| crystal | symmetry | case | theory | remark | result | measured |
|---|---|---|---|---|---|---|
| Sn5Ge4Si | Cm | In substituting for Sn (site 3 of 5), 1 in 15 | SevenNet-0 (machine-learned potential) | - | substitution energy 0.14 eV | - |
| HfZrVRe₃ | P6₃mc, no. 186 | - | TPSS | doubtful: it includes the strain energy of another functional's geometry | energy of mixing from Hf2VRe3 and Zr2VRe3 in the P63/mmc structure 0.204 meV/atom | - |
| Ga2BAsSb2 | Imm2 | (100) surface, 5.9 Å film | PBE+D3(BJ) | - | density of states within about 0.2 eV of the Fermi level 0.236 states/eV per atom | - |
| Rb2Ca2AsSb | P4mm | neutral Rb interstitial, under +1.5% of biaxial strain in the (001) plane, 24-atom cell | DFT (PBEsol) | doubtful | net spin moment of the cell 0.075 μB; largest spin moment on one atom 0.003 μB | - |
| Zr₂BC₂ | Fmmm, no. 69 | - | DFT (PBEsol) | - | density of states within about 0.4 eV of the Fermi level 0.317 states/eV per atom | - |
| SnSi3 | R3m | - | DFT (PBEsol) | doubtful: the gap is so narrow that the bands may be crossed or inverted | theoretical band gap 0.11 eV | - |
| MgAl₇ | R3̄m, no. 166 | - | DFT-LDA | - | volume 16.6 Å³/atom | - |
| Ge2SiC3 | Cm | (010) surface, 4.8 Å film | DFT (PBE) | - | work function 4.65 eV | - |
| Hf₃Ge₂ | P4/mbm, no. 127 | Va_Hf⁰ center (4-fold site), simulation box of 30 atoms | DFT (PBEsol) | - | density of states within about 0.4 eV of the Fermi level 0.593 states/eV per atom | - |
| 2H-WS2 | P63/mmc | - | PET-OMAD-S (machine-learned potential) | doubtful: it includes the strain energy of another functional's geometry | formation energy -0.91 eV/atom | formation enthalpy = -259.41 kJ/mol (298 K) |
| Sc₃AlO₆ | R3, no. 146 | - | SevenNet-0+D3(BJ) (machine-learned potential) | - | bulk modulus 189 GPa | - |
| ordered RuGe₀.₅Si₀.₅ | P4/mmm, no. 123 | - | DFT (PBEsol) | - | elastic constant C33 465.1 GPa; elastic constant C44 74.39 GPa; Poisson's ratio (Hill average) 0.324; longitudinal speed of sound in a polycrystal 6.345 km/s; transverse speed of sound in a polycrystal 3.240 km/s; elastic Debye temperature 460.6 K | - |
| Ni2InSb | Pmn21 | (100) surface, 5.8 Å film | DFT-LDA | - | work function 4.75 eV | - |
| WMo2S3Se3 | Cm | neutral Mo vacancy (next to 2 S and 4 Se), 27-atom cell | PBE+D3(BJ) | doubtful | net spin moment of the cell 0.280 μB; largest spin moment on one atom 0.043 μB | - |
| Mg₃Zn₂CdS₃Se₃ | P31m, no. 157 | - | DFT (PBEsol) | - | mean electronic relative permittivity 5.561; long-wavelength refractive index (mean over directions) 2.358 | - |
| HgSbS3 | - | sheet | DFT (PBE) | - | electron affinity 4.88 eV | - |
| hcp Pt(112̄0) surface | - | d_slab = 4.1 Å | PW91 | - | work function 5.29 eV | Pt (Fm-3m): work function = 5.65 eV (photoelectric effect and contact potential difference) |
| ordered Hf₀.₂₅Zr₀.₇₅Se₂ | P3̄m1, no. 164 | 2D sheet, 2-layer slab | r2SCAN+rVV10 | - | theoretical smallest direct gap 0.580 eV | - |
| beta-HfNBr | R-3m | sheet, 1 layer | PBE+D3(BJ) | - | electron affinity 4.19 eV | - |
| Ge2SbAlTe5 | P3m1 | - | rVV10 | - | lattice constant a 4.253 Å; lattice constant c 17.10 Å | - |
| B₂SbP | P4̄m2, no. 115 | - | DFT (PBE) | - | density 4.887 g/cm³; mean distance to the nearest neighbour 2.081 Å; mean distance from P to its 4 nearest neighbours 2.030 Å; mean distance from Sb to its 4 nearest neighbours 2.233 Å | - |
| W₂Mo₃S₃Se₇ | Cm, no. 8 | 2D sheet, layer count 1 | rVV10 | doubtful | ionization energy 5.58 eV | - |
| rock-salt TlI(110) surface | - | d_slab = 7.6 Å | PBE0@PBE | - | ionization energy 6.10 eV | TlI (Cmcm): ionisation energy = 5.6 eV (p-type) |
| ordered Si₀.₅Ge₀.₅(010) surface | Amm2, no. 38 | hydrogen-terminated film, 13.9 Å thick | DFT (PBE) | - | surface energy relative to the bulk and H2 molecules 0.211 J/m² | - |